Simulation summary

compound & symmetry & system & theory & remark & result & measured \\
\hline
Ba2HgZnO4 & P4/mmm & under +2% of biaxial strain in the (001) plane (on the ordered crystal's own axes) & DFT-PBE & - & a-axis lattice constant 4.130 Å; lattice parameter c 9.318 Å & - \\
Cr3Te4 & C2/m & - & DFT-PBE & - & a-axis lattice constant 14.11 Å; unit-cell parameter b 4.000 Å; lattice parameter c 6.971 Å; mass density 6.387 g/cm^3; ⟨d_NN⟩ 2.753 Å; conventional unit cell angle β 118.2 ° & a = 14.02, b = 3.94, c = 6.87 Å (monoclinic, powder XRD, on the paper's own axes) \\
Ga2AlAsSb2 & Imm2 & - & DFT-PBE & - & a-axis lattice constant 4.288 Å; unit-cell parameter b 4.299 Å; lattice parameter c 18.10 Å; mass density 4.826 g/cm^3; ⟨d_NN⟩ 2.603 Å; minimum atomic pair distance r_min 2.535 Å & - \\
SnSi7C6Ge2 & Pm & Fe incorporated on the Si sublattice (site 4 of 7), 1 in 14 & DFT-PBEsol & - & a-axis lattice constant 5.844 Å; unit-cell parameter b 3.181 Å; lattice parameter c 11.36 Å; average bond length at the dopant site (2 nearest neighbors) 1.989 Å; relative change in volume per atom -0.656 % & - \\
FeNi6 & R-3m & Mn incorporated on the Ni sublattice (site 1 of 3), 16.7% Mn & DFT-PBE & doubtful & a-axis lattice constant 2.487 Å; lattice parameter c 42.82 Å; average bond length at the dopant site (12 nearest neighbors) 2.483 Å; relative change in volume per atom -0.737 % & - \\
lithium niobate-type zinc metagermanate & - & Bi incorporated on the Zn sublattice, 25% Bi & DFT-r2SCAN & - & a-axis lattice constant 5.183 Å; lattice parameter c 13.39 Å; average bond length at the dopant site (3 nearest neighbors) 2.309 Å; relative change in volume per atom 9.004 % & - \\
Al4GeO8 & C2/m & - & DFT-PBE & - & a-axis lattice constant 11.87 Å; unit-cell parameter b 2.948 Å; lattice parameter c 9.244 Å; conventional unit cell angle β 124.5 ° & - \\
LiHg3 & P63/mmc & Ni incorporated on the Li sublattice, 1 in 6 & DFT (LDA) & - & a-axis lattice constant 6.135 Å; lattice parameter c 4.652 Å; average bond length at the dopant site (12 nearest neighbors) 2.962 Å; relative change in volume per atom -1.888 % & - \\
GeSiO4 & C2221 & - & DFT-PBEsol & - & a-axis lattice constant 7.042 Å; unit-cell parameter b 7.046 Å; lattice parameter c 6.997 Å; mass density 3.151 g/cm^3; ⟨d_NN⟩ 1.660 Å; minimum atomic pair distance r_min 1.640 Å & - \\
dibismuth tritelluride (Bi2Te3) & R-3m & - & PBE+D3(BJ) & - & a-axis lattice constant 4.385 Å; lattice parameter c 30.13 Å; mass density 7.952 g/cm^3; ⟨d_NN⟩ 3.103 Å; mean interlayer distance 10.04 Å & a = 4.383, c = 30.487 Å (293 K, maximum-melting composition, slightly Bi-rich), density = 7.74 g/cm³ (hexagonal, 298 K) \\
ZrPbPBr & Pmn21 & - & PBE+D3(BJ) & - & a-axis lattice constant 3.558 Å; unit-cell parameter b 9.043 Å; lattice parameter c 6.114 Å; mass density 6.910 g/cm^3; ⟨d_NN⟩ 2.660 Å; mean interlayer distance 9.043 Å & - \\
Sn3PtS8 & P-1 & - & PBE+D3(BJ) & - & a-axis lattice constant 3.643 Å; unit-cell parameter b 6.299 Å; lattice parameter c 11.71 Å & - \\
hafnium titanate (HfTiO4) & I-4m2 & - & DFT (LDA) & doubtful & a-axis lattice constant 3.850 Å; lattice parameter c 9.955 Å & - \\
Nb6AlSiC4 & P-6m2 & - & DFT-PBE & - & a-axis lattice constant 3.134 Å; lattice parameter c 18.75 Å & - \\
Ti2CGe MAX phase & - & Mo incorporated on the Ti sublattice, 1 in 16 & DFT-PBE & - & a-axis lattice constant 3.081 Å; lattice parameter c 13.03 Å; average bond length at the dopant site (3 nearest neighbors) 2.134 Å; relative change in volume per atom -0.435 % & - \\
Ta2NbVO10 & Pm & - & DFT-PBEsol & - & a-axis lattice constant 5.543 Å; unit-cell parameter b 3.486 Å; lattice parameter c 11.88 Å; mass density 4.816 g/cm^3; ⟨d_NN⟩ 1.816 Å; conventional unit cell angle β 91.17 ° & - \\
Te8I & C2 & far pair & rev-vdW-DF2 & - & a-axis lattice constant 7.782 Å; unit-cell parameter b 13.23 Å; lattice parameter c 11.91 Å; d_min(I–I) 4.286 Å & - \\
C15 CaPd2 & - & Hf incorporated on the Ca sublattice, 25% Hf & DFT-PBEsol & - & a-axis lattice constant 7.543 Å; average bond length at the dopant site (16 nearest neighbors) 3.128 Å; relative change in volume per atom -2.553 % & - \\
MgAg2 & Immm & Cu incorporated on the Mg sublattice, 1 in 9 & DFT (LDA) & - & a-axis lattice constant 2.928 Å; unit-cell parameter b 3.881 Å; lattice parameter c 8.601 Å; average bond length at the dopant site (12 nearest neighbors) 2.806 Å; relative change in volume per atom -1.681 % & - \\
SrFe2P4O14 & P-1 & - & DFT-PBE & not the ground state & a-axis lattice constant 4.889 Å; unit-cell parameter b 7.196 Å; lattice parameter c 8.034 Å & a = 4.795, b = 7.108, c = 7.83 Å (diffraction, on the paper's own axes) \\
GdYSb2 & R-3m & - & DFT-PBE & - & a-axis lattice constant 4.412 Å; lattice parameter c 21.61 Å & - \\
elemental sulfur (S) & P3121 & - & PBE+D3(BJ) & doubtful & a-axis lattice constant 4.327 Å & - \\
WRuP2 & Pmn21 & Zr incorporated on the W sublattice, 12.5% Zr & DFT-PBEsol & - & a-axis lattice constant 3.123 Å; unit-cell parameter b 5.754 Å; lattice parameter c 6.216 Å; average bond length at the dopant site (6 nearest neighbors) 2.580 Å; relative change in volume per atom 2.001 % & - \\
Pb2WO5 & C2/m & - & DFT-PBEsol & - & a-axis lattice constant 14.16 Å; unit-cell parameter b 5.812 Å; lattice parameter c 7.337 Å; conventional unit cell angle β 112.7 ° & a = 14.213, b = 5.801, c = 7.348 Å (single crystal, 297 K, single-crystal X-ray diffraction, on the paper's own axes) \\
diantimony trisulfide (Sb2S3) & R-3m & Bi incorporated on the S sublattice (6-fold site), under +1.5% of biaxial strain in the (0001) plane, 1 in 21 & PBE+D3(BJ) & - & a-axis lattice constant 3.938 Å; lattice parameter c 26.98 Å; average bond length at the dopant site (6 nearest neighbors) 3.015 Å; relative change in volume per atom 0.806 % & - \\
In2Ga2P3Sb & Pm & - & DFT-PBEsol & - & a-axis lattice constant 4.074 Å; unit-cell parameter b 8.265 Å; lattice parameter c 5.852 Å; mass density 4.919 g/cm^3; ⟨d_NN⟩ 2.453 Å; avg. distance from Sb to its 4 NNs 2.693 Å & - \\
fcc cobalt metal & - & - & DFT-PBEsol & - & a-axis lattice constant 3.462 Å; mass density 9.433 g/cm^3; ⟨d_NN⟩ 2.448 Å; minimum atomic pair distance r_min 2.448 Å & a = 3.55 Å (fcc, 298 K), density = 8.73 g/cm³ (fcc, phase not stable at 20 C, measurement temperature unclear) \\
yttrium orthotantalate (YTaO4) & Cmmm & - & DFT-PBE & - & a-axis lattice constant 6.954 Å; unit-cell parameter b 7.192 Å; lattice parameter c 3.238 Å; mass density 6.847 g/cm^3; ⟨d_NN⟩ 2.039 Å; avg. distance from Ta to its 6 NNs 2.030 Å & YTaO4 (phase not stated): density = 7.5 g/cm³ (Nb-activated phosphor) \\
Al3GaN4 & Pm-3m & Mg substituting for Ga, 1 in 4 & DFT-PBEsol & - & a-axis lattice constant 4.098 Å; average bond length at the dopant site (6 nearest neighbors) 2.087 Å; relative change in volume per atom 0.238 % & - \\
Sc4Co7Ge6 & Im-3m & Si incorporated on the Ge sublattice, 16.7% Si & DFT (LDA) & - & a-axis lattice constant 7.640 Å; average bond length at the dopant site (5 nearest neighbors) 2.328 Å; relative change in volume per atom -0.805 % & - \\
Mg4SeTe3 & P-4m2 & As incorporated on the Se sublattice, 1 in 4 & DFT-PBEsol & - & a-axis lattice constant 4.541 Å; lattice parameter c 12.22 Å; average bond length at the dopant site (4 nearest neighbors) 2.625 Å; relative change in volume per atom 0.186 % & - \\
AgAl & P-6m2 & - & DFT-PBE & - & a-axis lattice constant 2.978 Å; lattice parameter c 4.408 Å; mass density 6.614 g/cm^3; ⟨d_NN⟩ 2.795 Å; avg. distance from Al to its 12 NNs 2.887 Å & - \\